1. TiSnSe [P3m1], Cl substituting for Se, 1 in 9: PBEsol unit-cell edge length a 3.328 Å, lattice parameter c 6.348 Å, mean dopant–neighbour distance over the 3 closest atoms 2.391 Å, per-atom volume change ΔV/V_0 -0.122 %
2. pyrite-type ruthenium disulphide [Pa3̄, #205], iodine substituting for sulfur, 1 in 32: r2SCAN unit-cell edge length a 5.664 Å, mean dopant–neighbour distance over the 4 closest atoms 2.495 Å, per-atom volume change ΔV/V_0 1.652 %
3. trigonal GaInN₂ [P3m1, #156], mercury substituting for indium, 1 in 9: r2SCAN unit-cell edge length a 3.355 Å, lattice parameter c 5.564 Å, mean dopant–neighbour distance over the 4 closest atoms 2.240 Å, per-atom volume change ΔV/V_0 0.380 %
4. monoclinic NaKH₂S₂ [Pm, #6]: r2SCAN unit-cell edge length a 4.149 Å, cell parameter along the b axis 4.773 Å, lattice parameter c 6.308 Å, theoretical density 1.734 g/cm3, average distance from each atom to its closest neighbor 1.841 Å, ⟨d_NN⟩ for S 1.345 Å
5. orthorhombic dicesium trisulfide (Cs₂S₃) [Cmc2₁, #36]: PBEsol unit-cell edge length a 7.558 Å, cell parameter along the b axis 10.97 Å, lattice parameter c 7.942 Å, theoretical density 3.652 g/cm3, average distance from each atom to its closest neighbor 2.601 Å, minimum nearest-neighbour distance 2.087 Å; vs experimental value: a = 7.712, b = 10.939, c = 8.111 Å (diffraction, on the paper's own axes), density 3.47 g/cm³
6. trigonal AlTa₂TiC₂ [P3m1, #156], niobium substituting for tantalum (site 2 of 4), 8.33% Nb: PBEsol unit-cell edge length a 3.085 Å, lattice parameter c 18.71 Å, mean dopant–neighbour distance over the 3 closest atoms 2.147 Å, per-atom volume change ΔV/V_0 0.044 %
7. tetragonal scandium mononitride (ScN) [I4/mmm, #139], germanium substituting for nitrogen, under -3% of biaxial strain in the (001) plane, 6.25% Ge: PBE unit-cell edge length a 3.094 Å, lattice parameter c 4.718 Å, mean dopant–neighbour distance over the 6 closest atoms 2.412 Å, per-atom volume change ΔV/V_0 2.535 %
8. Sr2SnTiO6 [P4/mmm]: LDA unit-cell edge length a 3.953 Å, lattice parameter c 7.875 Å, theoretical density 5.907 g/cm3, average distance from each atom to its closest neighbor 2.104 Å, avg. distance from Sn to its 6 NNs 1.997 Å
9. gamma-lithium beryllium silicate, fluorine substituting for oxygen (site 1 of 2), 12.5% F: PBEsol unit-cell edge length a 7.000 Å, cell parameter along the b axis 7.169 Å, lattice parameter c 6.135 Å, mean dopant–neighbour distance over the 2 closest atoms 1.688 Å, per-atom volume change ΔV/V_0 5.632 %
10. rhombohedral Al₅Ag₂ [R3̄m, #166], cadmium substituting for aluminum (site 1 of 3), 20% Cd: PBEsol unit-cell edge length a 2.908 Å, lattice parameter c 48.66 Å, mean dopant–neighbour distance over the 12 closest atoms 2.951 Å, per-atom volume change ΔV/V_0 4.377 %
11. rhombohedral Al₄NiRu [R3̄m, #166]: PBEsol unit-cell edge length a 4.028 Å, lattice parameter c 20.13 Å
12. Hf2Au [I4/mmm], Nb substituting for Hf, 25% Nb: PBE unit-cell edge length a 3.151 Å, lattice parameter c 12.10 Å, mean dopant–neighbour distance over the 12 closest atoms 3.062 Å, per-atom volume change ΔV/V_0 -3.002 %
13. triclinic Ga₃In₂Sb₅ [P1, #1]: r2SCAN unit-cell edge length a 4.458 Å, cell parameter along the b axis 4.458 Å, lattice parameter c 18.42 Å
14. orthorhombic In₈CuAu [C222, #21]: PBE unit-cell edge length a 6.331 Å, cell parameter along the b axis 12.17 Å, lattice parameter c 6.454 Å, theoretical density 7.875 g/cm3, average distance from each atom to its closest neighbor 2.794 Å, minimum nearest-neighbour distance 2.772 Å
15. tetragonal Co₃Nb [P4/mmm, #123], platinum substituting for cobalt (site 1 of 2), under -2% of biaxial strain in the (001) plane, 16.7% Pt: PBE unit-cell edge length a 3.557 Å, lattice parameter c 3.831 Å, mean dopant–neighbour distance over the 12 closest atoms 2.581 Å, per-atom volume change ΔV/V_0 3.540 %
16. trigonal SnGeSe₄ [P3̄m1, #164]: r2SCAN+D3(BJ) unit-cell edge length a 3.712 Å, lattice parameter c 12.34 Å
17. In2GaSb3 [Pm], Pb substituting for In (site 2 of 4), 25% Pb: PBE unit-cell edge length a 8.105 Å, cell parameter along the b axis 4.613 Å, lattice parameter c 11.35 Å, mean dopant–neighbour distance over the 4 closest atoms 3.014 Å, per-atom volume change ΔV/V_0 3.103 %
18. orthorhombic Ir₃RhO₈ [Cmmm, #65], nitrogen substituting for oxygen (site 2 of 3), 1 in 16: PBEsol unit-cell edge length a 6.337 Å, cell parameter along the b axis 6.351 Å, lattice parameter c 6.278 Å, mean dopant–neighbour distance over the 3 closest atoms 1.922 Å, per-atom volume change ΔV/V_0 0.009 %
19. BaSrTi2O6 [Imm2]: PBE unit-cell edge length a 5.686 Å, cell parameter along the b axis 7.928 Å, lattice parameter c 5.720 Å, theoretical density 5.367 g/cm3, average distance from each atom to its closest neighbor 2.064 Å, avg. distance from Ti to its 6 NNs 2.010 Å
20. trigonal Al₄Ga₂PAs₅ [P3m1, #156], beryllium substituting for aluminum (site 1 of 4), 25% Be: PBEsol unit-cell edge length a 3.932 Å, lattice parameter c 19.14 Å, mean dopant–neighbour distance over the 4 closest atoms 2.299 Å, per-atom volume change ΔV/V_0 -4.721 %
21. orthorhombic Nb₃Ta₂N₅ [Amm2, #38]: PBE unit-cell edge length a 2.889 Å, cell parameter along the b axis 14.79 Å, lattice parameter c 5.121 Å, theoretical density 10.79 g/cm3, average distance from each atom to its closest neighbor 2.227 Å, minimum nearest-neighbour distance 2.219 Å
22. Sb2Se3 [Pnma], P substituting for Se (2-fold site), 1 in 24: PBE+D3(BJ) unit-cell edge length a 11.73 Å, cell parameter along the b axis 3.961 Å, lattice parameter c 11.22 Å, mean dopant–neighbour distance over the 2 closest atoms 2.615 Å, per-atom volume change ΔV/V_0 -0.931 %
23. tetragonal Al₂CuRh [P4/mmm, #123]: PBEsol unit-cell edge length a 2.959 Å, lattice parameter c 5.965 Å
24. β-GaS [P63/mmc], Pb substituting for Ga, under +1% of biaxial strain in the (0001) plane, 1 in 16: PBE+D3(BJ) unit-cell edge length a 3.642 Å, lattice parameter c 15.54 Å, mean dopant–neighbour distance over the 4 closest atoms 2.668 Å, per-atom volume change ΔV/V_0 0.903 %